At the PBE level, NaH (Fm-3m) (-1.5% biaxial strain in the (001) plane) shows a computed band gap of 3.41 eV.
At the LDA level, orthorhombic GeSi5C2 (Pmm2) (-0.5% biaxial strain in the (001) plane) shows a computed band gap of 0.00 eV.
At the PBE level, rhombohedral GaSc4N5 (R-3m) shows a computed band gap of 0.32 eV.
At the HSE06 level, orthorhombic ZnBe3O4 (Amm2) (+1.2% shear strain between [001] and [010]) shows a computed band gap of 5.53 eV.
At the HSE06@PBE level, antiperovskite Li3OCl shows a computed band gap of 6.49 eV.
At the PBE level, monoclinic Ni3Pt3Fe2 (C2/m) (+2% biaxial strain in the (001) plane) shows a computed band gap of 0.00 eV.
Experiment gives NbYbO4 (C2/c) an optical gap of 4.9 eV (from a fit with excitons, not a Tauc plot, at room temperature, by diffuse reflectance, on a powder). At the PBE level, orthorhombic NbYbO4 (Cmmm) (remark: 4f levels left out) shows a computed band gap of 2.24 eV.
Experiment gives unstrained AgAlTe2 (I-42d) a band gap of 2.27 eV (300 K, room-temperature measurement quoted from Tell et al.). At the HSE06@PBE level, AgAlTe2 (I-42d) (+0.75% biaxial strain in the (001) plane) shows a computed band gap of 1.83 eV.
According to HSE06@PBE, Sn3GeO8 (P2) (-1% uniaxial strain along [010]) has a computed band gap of 3.05 eV.
At the PBE+rVV10L level, Ag2Cu2PF (P4mm) (at 20 GPa) shows a computed band gap of 0.00 eV.
At the rVV10 level, trigonal WTaSSe3 (P3m1) (-2.4% biaxial strain in the (11-20) plane) shows a computed band gap of 0.00 eV.
At the B3LYP level, cubic double perovskite BiCuCs2Br6 shows a computed band gap of 1.96 eV.
In experiments on Mn2SeTe (alloy, P63mc), the band gap is 2.7 eV (film, UV-visible optical transmission). At the PBE level, hexagonal Mn2SeTe (P-6m2) (-0.8% biaxial strain in the (0001) plane) shows a computed band gap of 0.00 eV.
When SnO2 (P42/mnm) is measured, the band gap is 3.6 eV (bulk). At the PBE0 level, tetragonal SnO2 (P42/nmc) shows a computed band gap of 3.16 eV.
When TiO2 (P42/mnm) is measured, the band gap is 3.03 eV (rutile, bulk). According to PBE0, rutile TiO2 (P42/mnm) has a computed band gap of 4.05 eV.
According to HSE06@PBE, tetragonal SnZrCa2O6 (P4/mmm) has a computed band gap of 4.48 eV.
At the AM05 level, rhombohedral SnGeBi2Te5 (R3m) (+3% shear strain between [1-100] and [0001]) (remark: doubtful: the k-points may have missed a band edge, or a crossing of bands) shows a computed band gap of 0.22 eV.
According to GW (G₀W₀@PBEsol), rhombohedral Al2PSb (R3m) (at 2 GPa) has a computed band gap of 1.01 eV.
According to HSE06, cubic WHfEuKO6 (F-43m) has a computed band gap of 0.00 eV.
In experiments on NaF (Fm-3m), the band gap is 11.5 eV (approximate). According to GLLB-SC, B1 NaF has a computed band gap of 12.26 eV.
At the PW91 level, YAlS3 (Pm-3m) (at 2.5 GPa) shows a computed band gap of 0.00 eV.
At the HSE06 level, trigonal Al2YScO6 (P-3m1) shows a computed band gap of 5.68 eV.
At the PBE level, Zr2Ag (Fmmm) shows a computed band gap of 0.00 eV.
At the PBEsol level, MgCd2HgTe4 (Pm) (-0.75% uniaxial strain along [010]) shows a computed band gap of 0.59 eV.
At the LDA level, tetragonal InAl3 (I4/mmm) (-1% biaxial strain in the (001) plane) shows a computed band gap of 0.00 eV.
At the LDA level, tetragonal SnTiSr2O6 (I4/m) shows a computed band gap of 3.17 eV.
When unstrained MoWS4 (alloy, P63/mmc) is measured, the band gap is 1.4 eV (photoluminescence at ambient conditions). According to PBE, monoclinic MoWS4 (Cm) (-2.4% biaxial strain in the (100) plane) has a computed band gap of 1.05 eV.
In experiments on unstrained KTa0.5Nb0.5O3 (alloy), the band gap is 3.6 eV. According to PBE, K2TaNbO6 (R3m) (+1.5% biaxial strain in the (0001) plane) has a computed band gap of 2.41 eV.
At the AM05 level, rhombohedral GeTi3O8 (R3m) shows a computed band gap of 3.55 eV.
According to HSE06@PBE, monoclinic PbMgGe2N4 (Cm) (at 5 GPa) has a computed band gap of 1.93 eV.
When ZrSi (phase not stated) is measured, the band gap is 0 eV (metallic, no gap). At the rSCAN level, CrB-type ZrSi shows a computed band gap of 0.00 eV.
According to rSCAN, orthorhombic ZnMg3O4 (Imm2) has a computed band gap of 2.97 eV.